Calculations on orthorhombic FeCuSi2 (space group #31) with PET-OMat-S (machine-learned potential) (remark: doubtful: it relaxed to a cell whose proportions differ from the given one's by over 8%) yield an average volume per atom of 12.4 Å^3/atom. With GGA-PBE, we obtain for Cd2STe (space group P4/mmm) a frequency of the lowest Γ-point optical mode (negative values denote imaginary frequencies) of -65.48 cm⁻¹. With LDA (VWN), we obtain for tetragonal CdSnAs2 (space group #115) (remark: doubtful: it includes the strain energy of another functional's geometry) an E − E(I-42d) of 21.78 meV per atom. With GGA-PBE, we obtain for trigonal Al2PAs (space group #156) a total (electronic + ionic) dielectric constant of 11.0. With mBJ, we obtain for tetragonal Mg2HfSnO6 (space group #123) a reciprocal of the direction-averaged inverse hole effective mass of 1.820 mₑ. Calculations on hexagonal VNbCN (space group #187) with GGA-PBEsol yield an average volume per atom of 11.4 Å^3/atom. Calculations on LaAgO3 (space group Pm-3m) with GGA-PBEsol yield an average volume per atom of 13.2 Å^3/atom. With GGA-PBE, we obtain for hexagonal CoTe (space group #194) (ε_biax = -0.75% in the (0001) plane) a computed band gap of 0.00 eV. Calculations on rhombohedral FeCS3 (space group #167) with r²SCAN (remark: doubtful: so small a gap may close between the k-points) yield a computed band gap of 0.09 eV. With GGA-PBE, we obtain for rhombohedral InSbNAs (space group #160) (remark: doubtful: the gap is so narrow that the bands may be inverted) a reciprocal of the direction-averaged inverse hole effective mass of 0.229 mₑ. With MACE-MPA-0 (machine-learned potential), we obtain for tetragonal Ca2AlNbO6 (space group #123) a B0 of 180 GPa. With GGA-PBEsol, we obtain for tetragonal Ba2FeMoSe6 (space group #87) (remark: doubtful) an average volume per atom of 24.4 Å^3/atom. Calculations on InGaPSb (space group Pmm2) (-2.4% biaxial strain in the (001) plane) with GGA-PBEsol yield an average volume per atom of 26.2 Å^3/atom. With PET-OMat-S (machine-learned potential), we obtain for CuAlCr4S8 (space group F-43m) (at 4 GPa) an average volume per atom of 16.9 Å^3/atom. With PET-OMat-S (machine-learned potential), we obtain for tetragonal HfTi3S8 (space group #121) an average volume per atom of 19.2 Å^3/atom. With r²SCAN, we obtain for zincblende GaAs (space group #216) (ε_biax = -1% in the (001) plane) a strain energy Es of 1.870 meV per atom and a mean biaxial stress (tension positive) of -1.267 GPa. With PET-OMat-S (machine-learned potential), we obtain for Rh4SnAs (space group R-3m) (remark: without LO-TO splitting) a highest-frequency Γ mode without LO–TO splitting of 272 cm⁻¹. Calculations on a sheet of SnCdSSe (+0.8% biaxial strain in its plane) with DFT-LDA (remark: without LO-TO splitting) yield a highest-frequency Γ mode without LO–TO splitting of 255 cm⁻¹. When unstrained CdSe (P63mc) is measured, the density is 5.66 g/cm³. When unstrained CdSe (wurtzite, P63mc) is measured, a = 4.3, c = 7.002 Å. With GGA-PBEsol, we obtain for wurtzite CdSe (under uniaxial strain of +3% in the [0001] direction) an a-axis lattice constant of 4.256 Å, a lattice parameter c of 7.223 Å, a ρ_calc of 5.610 g/cm^3, a ⟨dNN⟩ of 2.636 Å, a minimum first-shell distance around Se of 2.636 Å and a distance from selenium to the furthest atom in its first coordination sphere of 2.657 Å. Calculations on orthorhombic Ga3AlSb4 (space group #25) (under uniaxial strain of +0.75% in the [010] direction) with GGA-PBEsol yield an a-axis lattice constant of 4.338 Å, a length of lattice vector b of 8.743 Å, a lattice parameter c of 6.086 Å, a ρ_calc of 5.203 g/cm^3, a ⟨dNN⟩ of 2.653 Å and a minimum first-shell distance around Sb of 2.650 Å. In the lab, unstrained HfGeO4 (I41/a) shows a = 4.862, c = 10.497 Å (diffraction). With GGA-PBE, we obtain for HfGeO4 (space group I41/a) (+1.5% uniaxial strain along [110]) a lattice parameter c of 10.60 Å, a ρ_calc of 8.154 g/cm^3, a ⟨dNN⟩ of 1.855 Å, a minimum first-shell distance around Hf of 2.136 Å, a distance from hafnium to the furthest atom in its first coordination sphere of 2.280 Å and a mean ε_trans of -0.500 %. Calculations on rhombohedral InGaCdO4 (space group #160) with GGA-PBE yield a frequency of the lowest Γ-point optical mode (negative values denote imaginary frequencies) of 64.91 cm⁻¹. With GGA-PBE, we obtain for trigonal Mg2Zn4S5Se (space group #156) a ρ_calc of 3.503 g/cm^3, a ⟨dNN⟩ of 2.394 Å, an a-axis lattice constant of 3.936 Å, a lattice parameter c of 19.41 Å and an average of the 4 shortest interatomic distances from the Zn site of 2.393 Å. Calculations on SnSi3Ge4 (space group Pmm2) with r²SCAN yield a heat of formation of 0.05 eV per atom.